First-principles data

- Ga4SeS3 in C2/m, C2/m order with 50% unlike pairs: GW (G0W0 from r2SCAN) theoretical bandgap energy 2.7 eV
- cubic ZnCuAl4O8 in F-43m, cubic, at 2 GPa: PBEsol volume per atom 9 A^3/atom
- monoclinic Au2InBi2 in P21/m, monoclinic: PBEsol a-axis length 5.797 angstrom, lattice parameter b 4.515 angstrom, c-axis lattice parameter 9.804 angstrom, theoretical density 11.99 g cm⁻³, ⟨dNN⟩ 2.819 angstrom, lattice parameter β (conventional cell) 90.50 °
- tetragonal zircon BVO in I41/amd, tetragonal, +2.25% uniaxial strain along [001], other dimensions held: LDA energy relative to the unstrained structure 6.028 meV atom⁻¹, uniaxial stress σ (positive in tension) 6.287 GPa
- rhombohedral Mg3WO6 in R3, rhombohedral: TASK harmonic average of the effective mass of holes over crystal directions 1.995 m_0
- rhombohedral BiVO3 in R3c, rhombohedral: PBEsol electronic DOS in a window of about ±0.2 eV centered on the Fermi energy 0.640 states/eV per atom, spin polarization near the Fermi level 99.73 %, largest local magnetic moment (spin contribution) 1.767 Bohr magnetons
- S in P3221, +1.5% biaxial strain in the (11-20) plane: rev-vdW-DF2 (remark: doubtful: it relaxed to a cell whose proportions differ from the given one's by over 8%) electron effective mass 0.56 m_0
- pyrochlore-type lanthanum zirconate, -1% biaxial strain in the (001) plane: SCAN (remark: doubtful) harmonic average of the effective mass of holes over crystal directions 0.824 m_0
- orthorhombic Bi5As4Te in Immm, orthorhombic: LDA (remark: doubtful: it includes the strain energy of another functional's geometry) formation energy 0.0 eV/atom
- monoclinic C4H9P7 in P21/m, monoclinic, on the lattice of C4H9As7: r2SCAN+D3(BJ) ⟨dNN⟩ 1.391 angstrom
- monoclinic Ag8Cu in C2/m, monoclinic, +4.5% biaxial strain in the (100) plane: PBEsol volume per atom 17 A^3/atom
- wurtzite gallium(III) phosphide: HSE06 volume per atom 20 A^3/atom [experiment: GaP (F-43m): volume = 20.24 Å³/atom (diffraction)]
- cubic Rb4Ta3NbO12 in Im-3m, cubic: SevenNet-0 (machine-learned potential) lowest optical phonon frequency at Γ (imaginary shown as negative) -177.4 cm⁻¹
- trigonal Pb2In2S3Po2 in P-3m1, trigonal, +2.4% biaxial strain in the (0001) plane: r2SCAN+rVV10 volume per atom 29 A^3/atom
- orthorhombic YCu2BiO2Se2 in Cmm2, orthorhombic, at 15 GPa: MACE-MPA-0 (machine-learned potential) volume per atom 15 A^3/atom
- tetragonal CdCuO2 in I-42d, tetragonal: MS1 electronic DOS in a window of about ±0.2 eV centered on the Fermi energy 0.379 states/eV per atom, spin polarization near the Fermi level -97.09 %, largest local magnetic moment (spin contribution) 0.635 Bohr magnetons
- rhombohedral tungsten disulphide in R-3m, rhombohedral: r2SCAN+D3(BJ) formation energy -0.7 eV/atom [experiment: WS2 (P63/mmc): formation enthalpy = -259.4 kJ/mol (thermochemical tables)]
- rhombohedral MgPd4O8 in R-3m, rhombohedral: PBEsol volume per atom 12 A^3/atom
- tetragonal TaPd7 in I4/mmm, tetragonal, +1.5% biaxial strain in the (110) plane: SevenNet-0 (machine-learned potential) energy relative to the unstrained structure 4.543 meV atom⁻¹, average in-plane stress (σxx + σyy)/2 (tensile > 0) 3.051 GPa
- tetragonal Ti4NiAg in P4/mmm, tetragonal, -2% biaxial strain in the (110) plane: r²SCAN electronic DOS in a window of about ±0.2 eV centered on the Fermi energy 0.614 states/eV per atom, energy relative to the unstrained structure 6.617 meV atom⁻¹, average in-plane stress (σxx + σyy)/2 (tensile > 0) -3.683 GPa
- monoclinic CdSbTe2Cl in C2/m, monoclinic: LDA theoretical bandgap energy 0.6 eV
- rhombohedral MgNiSn2O6 in R3, rhombohedral, spins ferromagnetic: LDA magnetic moment 0.2 μB/atom
- orthorhombic MoNbS4 in Pmmn, orthorhombic: HSE06+D3(BJ) electronic DOS in a window of about ±0.4 eV centered on the Fermi energy 0.333 states/eV per atom
- cubic cerium monosulfide in Fm-3m, cubic: WC volume per atom 22 A^3/atom [experiment: volume = 24.11 Å³/atom (diffraction)]
- TmCuGe in P63mc: HSE06 magnetic moment 0.7 μB/atom
- tetragonal Ta2TiWCo8 in P-4m2, tetragonal, at 2 GPa: MACE-MPA-0 (machine-learned potential) volume per atom 12 A^3/atom
- orthorhombic Pb2CdSnSe4 in Cmmm, orthorhombic: rSCAN (remark: doubtful: it includes the strain energy of another functional's geometry) formation energy -0.6 eV/atom
- trigonal Mn6CAs2 in P-31m, trigonal, at 10 GPa: rev-vdW-DF2+SOC electronic DOS in a window of about ±0.2 eV centered on the Fermi energy 1.227 states/eV per atom, largest local magnetic moment (spin contribution) 0.122 Bohr magnetons, largest orbital moment magnitude on any atom 0.003 Bohr magnetons
- rock-salt NbC in Fm-3m, +0.8% biaxial strain in the (110) plane: LDA electronic DOS in a window of about ±0.2 eV centered on the Fermi energy 0.375 states/eV per atom, average Fermi velocity 7.888 10⁵ m/s
- double perovskite NaLa2TaO6, -1% biaxial strain in the (001) plane: HSE06 volume per atom 14 A^3/atom
- AgHg2GaS4 in I-42m: PBEsol modulus of rigidity (Hill average) 17.90 GPa, E_VRH 49.26 GPa, c11 81.11 GPa, c12 59.65 GPa, c13 58.89 GPa, c33 77.54 GPa
- Sc3Ti5C8 in R-3m, on the lattice of Sc3Ti5N8: r²SCAN ⟨dNN⟩ 2.139 angstrom, average C-site bond length (6 nearest neighbors) 2.166 angstrom